* Ag$_5$IO$_6$ in R$\bar{3}$c, No. 167: BLYP heat of formation -0.14 eV per atom
* alpha-Cr$_2$O$_3$: r2SCAN+rVV10 (remark: in its own antiferromagnetic order) magnetic moment 0.00 μ_B/atom
* NiWO4 in P2/c, on the r2SCAN+U structure: r2SCAN0 calculated lowest direct bandgap 5.35 eV [experiment: NiWO4 (P2/c): smallest direct gap = 3.0 eV (nanostructure, UV-Vis-NIR absorbance)]
* AlVTe$_2$O$_8$ in P2$_1$/c, No. 14: r2SCAN, corrected for spin-orbit coupling heat of formation -1.96 eV per atom
* xenotime YPO$_4$ in I4$_1$/amd, No. 141: r2SCAN+D3 (remark: the highest of several in any direction) LO phonon frequency at Γ 1191 1/cm
* Cs2W3O9(TeO3) in P63: PBE+D3 isotropic shear modulus 28.5 GPa, E$_{iso}$ 72.4 GPa, isotropic transverse contraction ratio 0.272, C11 147 GPa, C12 57.9 GPa, C13 27.8 GPa
* LaTi$_2$Al$_{20}$ in Fd$\bar{3}$m, No. 227: HSE06+D3 magnetic moment 0.00 μ_B/atom
* Eu2O2(SO4) in C2/c: HSEsol calculated band gap 3.06 eV